First-principles data

monoclinic Sc3SeSi [P21/m] was studied in mBEEF, where its calculated band gap equals 0.0 eV. Within HISS+SOC, Ca4SnP [P4/mmm] is found to have a calculated band gap of 0.0 eV. rhombohedral Ca3GeNi7Si [R3m] was studied in LAK, where its calculated band gap equals 0.0 eV. orthorhombic CoInNiSb [Pmma] was studied in vdW-DF-cx, where its calculated band gap equals 0.0 eV. monoclinic LiNaO2Zn(100) surface [C2/m] (15.8 Å film) was studied in SCAN+rVV10, where its calculated band gap equals 2.2 eV. Experimentally, GdNbO4 (C2/c) has an optical gap of 4.93 eV (from a fit that allows for excitons, at an unstated temperature, by diffuse reflectance, on a powder). tetragonal GdNbO4 [I41/amd] was studied in hybrid DFT (HSE06), where its calculated band gap equals 5.6 eV. tetragonal Co3Fe5(100) surface [I4/mmm] (9.9 Å film) was studied in hybrid DFT (HSE06), where its calculated band gap equals 0.0 eV. Within r²SCAN+SOC, rhombohedral AuRh2Y4(10-11) surface [R-3m] (8.2 Å film) is found to have a calculated band gap of 0.0 eV. Within DFT-PBEsol, tetragonal La6MgSn [P4/mmm] is found to have a calculated band gap of 0.0 eV. tetragonal As2BaCrCu(100) surface [I-4m2] (8.1 Å film) was studied in HISS, where its calculated band gap equals 0.0 eV. Within hybrid DFT (HSE06), the (010) surface of La2NiGaSi2 [Imm2] (6.3 Å film) is found to have a calculated band gap of 0.0 eV. CaFe2SiP [I4mm] was studied in DFT (LDA), where its calculated band gap equals 0.0 eV. As measured, As2MgSi (I-42d) has a band gap of 1.83 eV. Within DFT (r2SCAN), chalcopyrite As2MgSi [I-42d] is found to have a calculated band gap of 1.5 eV. Within DFT (r2SCAN), orthorhombic Cd2HgS2Se(010) surface [Imm2] (8.4 Å film) is found to have a calculated band gap of 1.4 eV. In the lab, MgO4W (wolframite, P2/c) shows a band gap of 4.06 eV (direct, optical absorption). monoclinic MgO4W [C2/c] was studied in r²SCAN+rVV10, where its calculated band gap equals 4.3 eV. monoclinic CuPdSr3(100) surface [P21/m] (14.1 Å film) was studied in DFT-PBEsol, where its calculated band gap equals 0.0 eV.